Calculated properties

NaAgTl2F6 in R3, In substituting for Tl (6-fold site), 1 in 6 | hybrid DFT (HSE06) | calculated widest gap near the Fermi level 3.845 eV | calculated gap between filled and empty levels 3.845 eV
Nb3MgO8 in Cm, Cl_{O} (site 2 of 8), 12.5% Cl | DFT (PBEsol) | density of states within about 0.4 eV of the Fermi level 0.366 states/eV per atom
W2S3Te in C2/m, sheet, 2 layers | GW (G₀W₀@r2SCAN) | calculated smallest direct gap 2.210 eV
TaBiO4 in Pnc2, Ga_{Bi}, 1 in 4 | TASK | calculated widest gap near the Fermi level 4.105 eV | calculated gap between filled and empty levels 4.105 eV; vs measured: undoped TaBiO4 (P-1): band gap = 3.06 eV (powder, UV-vis diffuse reflectance)